SOGGA run on NiLu in #62, (0 1 0) surface plane, 4.0 Å film finished: calculated bandgap = 0.00 eV
HISS run on Nb₄HfN₅ in #87, (1 0 0) surface plane, 3.5 Å film finished: calculated bandgap = 0.00 eV
DFT-PBEsol run on In₂Cu₂Sb in #12, (1 0 0) surface plane, 12.9 Å film finished: calculated bandgap = 0.00 eV
DFT-r2SCAN run on Sn₂TaHf₂Se₁₀ in #12, nanosheet, 1 layer finished: calculated bandgap = 0.00 eV
DFT-r2SCAN run on BiKSe₂ in #160 finished: calculated bandgap = 1.36 eV [experimental value: BiKSe2 (R-3m): band gap 1.09 eV (powder, diffuse reflectance)]
PBEsol+D3(BJ) run on BeSrAsH in #156, (112̄0) surface plane, 4.0 Å film finished: calculated bandgap = 1.61 eV
DFT-HSE06 run on HgCu₂GeS₃Se in #8 finished: calculated bandgap = 1.01 eV
DFT-r2SCAN run on Al₂O₃ in #15 finished: calculated bandgap = 5.43 eV [experimental value: Al2O3 (corundum, R-3c): band gap 9.1 eV (300 K, normal-incidence specular reflectance)]
DFT-HSE06 run on NbZr₃Hf in #2, (0 1 0) surface plane, 7.0 Å film finished: calculated bandgap = 0.00 eV
r2SCAN+SOC run on RhWV₂ in #123, (1 1 0) surface plane, 4.3 Å film finished: calculated bandgap = 0.00 eV
DFT-r2SCAN run on ZnGeN₂ in #160 finished: calculated bandgap = 0.00 eV [experimental value: ZnGeN2 (beta-NaFeO2-type orthorhombic, Pna21): band gap 3.4 eV (powder, UV-vis diffuse reflectance)]
sX-LDA run on InGa2P2Sb in Cm finished: calculated bandgap = 0.75 eV